Calculated properties

the strontium tin oxide Sr2SnO4 in Cmce was studied in r2SCAN + SOC, where its r2SCAN band gap with spin-orbit coupling equals 3.67 eV. Experiment gives it an optical gap of 4.6 eV (roughly, at an unstated temperature, by optical absorption).